Computed values

- Ca$_5$Ga$_2$As$_6$ in #55, +1.2% biaxial strain in the (100) plane: r2SCAN meta-GGA volume 24.4 Å^3/atom [lab value: unstrained Ca5Ga2As6 (Pbam): volume = 23.90 Å³/atom (diffraction)]
- lutetium orthotantalate in #115: SevenNet-l3i5 (machine-learned potential) volume 11.2 Å^3/atom [lab value: LuTaO4 (P2/c): volume = 11.92 Å³/atom (diffraction)]
- Fe$_2$Co$_4$SbSi in #166: MACE-MPA-0 (machine-learned potential) volume 12.1 Å^3/atom
- cubic perovskite AlLaO$_3$: r²SCAN+rVV10 volume 10.8 Å^3/atom [lab value: volume = 11.11 Å³/atom (diffraction)]